First-principles data

orthorhombic Au3Cu [#59]; r2SCAN; V/N 16.2 Å3/atom; vs measured: Au3Cu (Pm-3m): volume = 15.76 Å³/atom (diffraction)
C16H22Se8 [P-1]; r²SCAN+D3(BJ) (remark: doubtful); static dielectric constant 4.6
monoclinic HSbTe2 [#12]; r²SCAN+D3(BJ); E_onset (α = 10 μm⁻¹) 1.639 eV; reflectance R at λ = 589 nm 47.08 %; n(589 nm) 4.630; absorption index k at 589 nm 1.816; n(193 nm) 1.151; absorption index k at 193 nm 1.341
tetragonal FeNi5 [#123]; PBEsol; V/N 10.5 Å3/atom
orthorhombic Co2RhNi2Al5 [#38], +1% isotropic strain within the (010) plane; r2SCAN (remark: doubtful: the k-mesh, or the interpolation on it, may be too coarse); density of states N(E) averaged over approximately EF ± 0.2 eV 0.518 states/eV per atom
rhombohedral ordered LuAs0.5Sb0.5 [#166], keeping the Y2AsSb lattice; GAM; density of states N(E) averaged over approximately EF ± 0.2 eV 0.174 states/eV per atom; Fermi-surface average of vF 6.687 10⁵ m/s
Zn4S2SeTe [P3m1]; PBEsol; theoretical minimum direct band gap 0.266 eV
rhombohedral ScGeSbSe4 [#160]; r²SCAN+rVV10; E_form -0.82 eV/atom
tetragonal FeCoPd6 [#123], P = 7.5 GPa; PBEsol+DMFT; largest long-lived d-shell local moment in the paramagnetic state 2.970 μ_B; max. instantaneous d moment 3.089 μ_B
tetragonal UNiSn5 [#123]; r2SCAN; V/N 23.5 Å3/atom
C7H10O5 [P21], at 1 GPa; rVV10 (remark: without LO-TO splitting); maximum zone-center phonon frequency (no LO-TO splitting) 3155 cm-1
cubic TiMo [#227]; r2SCAN; theoretical E_gap 0.00 eV
BaCa3Ge4O12 [Pm], -3.6% biaxial strain in the (100) plane, other dimensions held; PBEsol (remark: doubtful); hole effective mass (harmonic mean over directions) 1.137 m_0; E_strained − E_unstrained 41.44 meV atom⁻¹
triclinic C3H5NSe2 [#2]; r²SCAN+D3(BJ) (remark: doubtful); effective mass of electrons 2.94 m_0
Cd2Zn3STe4 [R3m]; PBEsol; bulk modulus B 48 GPa
orthorhombic TiIrSi [#62], P = 5 GPa; LDA; density of states N(E) averaged over approximately EF ± 0.4 eV 0.644 states/eV per atom
tetragonal Fe4Pt5Ni [#123], P = 6 GPa; r2SCAN; a 2.704 Å; length of lattice vector c 18.34 Å; ρ 15.57 g/cc; average nearest-neighbor distance ⟨dNN⟩ 2.645 Å; shortest Pt nearest-neighbour distance 2.618 Å; longest Pt bond length in the first coordination shell 2.704 Å
Ruddlesden–Popper Sr3V2O7 [I4/mmm]; MS-B86bl; theoretical E_gap 0.00 eV
Ti5Cu6Al [Immm], +0.8% biaxial strain in the (010) plane; CHGNet 0.3.0 (machine-learned potential); V/N 14.3 Å3/atom
trigonal Ir2CoRuSi2 [#156]; PBEsol; density of states N(E) averaged over approximately EF ± 0.4 eV 0.743 states/eV per atom
monoclinic RuCo2Ni [#8]; optPBE-vdW; net spin moment 0.69 Bohr magnetons per atom
tetragonal Be8CoIrAl2 [#115], uniaxially strained by +0.5% along [100]; r2SCAN; V/N 9.1 Å3/atom
tetragonal Cu2RhAl3 [#123]; PBEsol; E_form -0.50 eV/atom
ilmenite-type CuVO3 [R-3], +3% uniaxial strain along [0001]; BLYP; E_strained − E_unstrained 2.558 meV atom⁻¹; uniaxial stress (tension positive) 3.704 GPa